Computed values

At the PET-OMat-S (machine-learned potential) level, LaYO3 (space group Cm) shows a volume of 15.5 Å³ per atom.

At the DFT (PBEsol) level, ilmenite-type MgGeO3 shows a volume of 9.8 Å³ per atom. As measured, MgGeO3 (R-3) has a volume of 9.67 Å³/atom (diffraction).

According to rigid-ion Morse (force field), TiSiO4 (space group I41md) ((100)-plane biaxial strain: +1.5%) has a volume of 9.6 Å³ per atom.

At the DFT (PBEsol) level, Fe3CoPdNi (space group Amm2) shows a volume of 11.6 Å³ per atom.

At the MACE-MPA-0 (machine-learned potential) level, La2FeAlO6 (space group Fm-3m) shows a volume of 11.6 Å³ per atom.

At the AM05 level, rock salt YAs shows a volume of 23.8 Å³ per atom. Experiment gives YAs (Fm-3m) a volume of 24.21 Å³/atom (diffraction).

At the PET-MAD-S 1.6 (machine-learned potential) level, Al2ScIn3N6 (space group C2) shows a volume of 10.9 Å³ per atom.

At the PET-OMAD-S (machine-learned potential) level, ZrSi2N4 (space group P21/m) shows a volume of 12.4 Å³ per atom.

At the PBE+D3 level, Ga4P2AsSb (space group Cm) shows a volume of 23.7 Å³ per atom.

According to PET-OMat-S (machine-learned potential), Li2N2S3O3 (space group C2) (-1% [100] uniaxial strain) has a volume of 14.7 Å³ per atom.

According to SevenNet-0 (machine-learned potential), Cu3In2GaSe6 (space group P-4m2) ((001)-plane biaxial strain: -1%) has a volume of 24.3 Å³ per atom.

According to PET-OMat-S (machine-learned potential), TiNb (space group Cmmm) has a volume of 17.7 Å³ per atom.

According to MACE-MPA-0 (machine-learned potential), Cu2SSe (space group P-6m2) has a volume of 16.0 Å³ per atom.

At the GFN1-xTB (tight binding) level, WMo3S8 (space group Imm2) ((010)-plane biaxial strain: -1%) (remark: doubtful: it relaxed to a cell whose proportions differ from the given one's by over 8%) shows a volume of 17.3 Å³ per atom.

At the r2SCAN meta-GGA level, HfScN2 (space group P4/nmm) shows a volume of 11.5 Å³ per atom.

According to r2SCAN meta-GGA, cristobalite-type BPO4 (space group I-4) (+1.5% biaxial strain in the (001) plane) has a volume of 10.8 Å³ per atom. As measured, unstrained BPO4 (I-4) has a volume of 10.38 Å³/atom (diffraction).

According to DFT-LDA, vacancy-ordered double perovskite Cs2TeCl6 (space group Fm-3m) has a volume of 28.7 Å³ per atom. As measured, it has a volume of 31.65 Å³/atom (diffraction).

According to PET-OMAD-S+D3(BJ) (machine-learned potential), InGaS2 (space group P63mc) has a volume of 22.3 Å³ per atom.

At the DFT-LDA level, GeCdS2 (space group P4/mmm) shows a volume of 19.0 Å³ per atom.

At the PET-OMat-S (machine-learned potential) level, TaNbP2 (space group Pc) (Pc-ordered, unlike-pair fraction 75%) shows a volume of 16.0 Å³ per atom.

At the PET-OMat-S (machine-learned potential) level, C15 NaPt2 (space group Fd-3m) (under 2.5 GPa) shows a volume of 17.8 Å³ per atom. When NaPt2 (Fd-3m) at ambient pressure is measured, the volume is 17.45 Å³/atom (diffraction).

According to PBE+U, La2MnO4 (space group P42/ncm) has a volume of 15.0 Å³ per atom.

At the MACE-MPA-0 (machine-learned potential) level, GeSiCSn (space group Pmn21) shows a volume of 17.3 Å³ per atom.

According to EAM (force field), NiAg2Al5 (space group Pmm2) (remark: doubtful: it relaxed to a cell whose proportions differ from the given one's by over 8%) has a volume of 16.1 Å³ per atom.